## Pd₂B (Pnnm)
r2SCAN meta-GGA results
E_f: -0.3 eV atom⁻¹

## Th₄Rh₆Pd₇ (Im3̄m)
r2SCAN meta-GGA results
E_f: -0.8 eV atom⁻¹

## Be₄TeSe₃ (P4̄3m)
vdW-DF-cx results
E_f: -0.7 eV atom⁻¹

## Ba3Cd2Zn4O9 (C2/m)
DFT-LDA results
E_f: -2.0 eV atom⁻¹

## Zr₃Al (Pm3̄m)
DFT (PBE) results
E_f: -0.3 eV atom⁻¹

## SrAl₂S₄ (I4̄2d)
r2SCAN meta-GGA results
E_f: -1.6 eV atom⁻¹

## LaIrAl (Pnma)
r2SCAN meta-GGA results
E_f: -0.9 eV atom⁻¹

## ScOF (Pca2₁)
r2SCAN+rVV10 results
E_f: -4.1 eV atom⁻¹

## K₂NaScBr₆ (P2₁/c)
r2SCAN meta-GGA results
E_f: -2.0 eV atom⁻¹

## PrFeSi₂ (P2₁/m)
r2SCAN meta-GGA results
E_f: -0.6 eV atom⁻¹

## BaZnBiSb (I4/mmm)
r2SCAN+rVV10 results
E_f: -0.7 eV atom⁻¹

## 1T-ZrS₂ (P3̄m1)
rev-vdW-DF2 results
E_f: -1.6 eV atom⁻¹
observed: formation enthalpy = -135.3 kcal/mol (298 K)

## KGdBr₄ (P2/m)
r2SCAN+rVV10 results
E_f: -2.0 eV atom⁻¹

## Tb2Ni3Ir (R-3m)
r2SCAN meta-GGA results
E_f: -0.6 eV atom⁻¹

## Nb₃Rh₂Bi₂ (P4/mmm)
r2SCAN+rVV10 results
E_f: -0.1 eV atom⁻¹

## Rb₄ThO₄ (P4̄2₁c)
r2SCAN meta-GGA results
E_f: -2.1 eV atom⁻¹

## Ca₂H₃Br (P6₃/mmc)
r2SCAN meta-GGA results
E_f: -1.1 eV atom⁻¹

## Sc2Rh3Pb (P4/mmm)
r2SCAN+rVV10 results
E_f: -0.7 eV atom⁻¹

## braunite (Mn₇SiO₁₂)
r2SCAN+U results
E_f: -2.2 eV atom⁻¹
observed: formation enthalpy = -4261 kJ/mol, or -2.208 eV/atom (braunite, powder, 298.15 K, phase equilibrium with third-law analysis)

## VAlB (Cmcm)
r2SCAN meta-GGA results
E_f: -0.6 eV atom⁻¹

## PdIn₂ (Fm3̄m)
r2SCAN meta-GGA results
E_f: -0.5 eV atom⁻¹

## Ruddlesden–Popper Cs₃Cd₂Cl₇
r2SCAN meta-GGA results
E_f: -1.9 eV atom⁻¹

## NpGe₃ (P4/mmm)
r2SCAN meta-GGA results
E_f: -0.4 eV atom⁻¹

## CsSrNi₄As₄ (P4/mmm)
DFT (PBE) results
E_f: -0.5 eV atom⁻¹